tetragonal O<sub>3</sub>PbTi, at a pressure of 5 GPa / PBEsol / average volume per atom 12 Å3/atom; vs measured: O3PbTi (P4mm) at ambient pressure: volume = 12.63 Å³/atom (diffraction)
half-Heusler GeHfPt, uniaxial strain ∥ [001]: +2.4%, transverse dimensions constant / PBE / theoretical direct gap E<sub>g</sub>,dir 1.072 eV
zinc-blende CdSe [F-43m], +2.4% biaxial strain in the (111) plane / rSCAN / hole conductivity effective mass (directional harmonic mean) 0.256 mₑ; vs measured: unstrained CdSe (P63mc): hole mass = 0.6 m_e (density-of-states)
zirconium niobium silicide ZrNbSi [P3m1] / PBEsol / ΔH<sub>f</sub> -0.2 eV/atom
calcium carbide CaC<sub>2</sub> [I4/mmm] / HSE06@PBE / theoretical E<sub>gap</sub> 2.4 eV
half-Heusler CoSbTi / r2SCAN / average volume per atom 17 Å3/atom
AlGa<sub>2</sub>P<sub>2</sub>Sb [I-4m2] / PET-OMat-S (machine-learned potential) / ΔH<sub>f</sub> -0.3 eV/atom
cubic Laves phase Au<sub>2</sub>Na / PBEsol / ρ 11.68 g/cm^3 / mean nearest-neighbour (NN) spacing 2.915 Å / a-axis lattice constant 7.797 Å / average distance from the Au site to its 6 nearest neighbors 2.757 Å; vs measured: a = 7.79 Å (C15 (Cu2Mg type))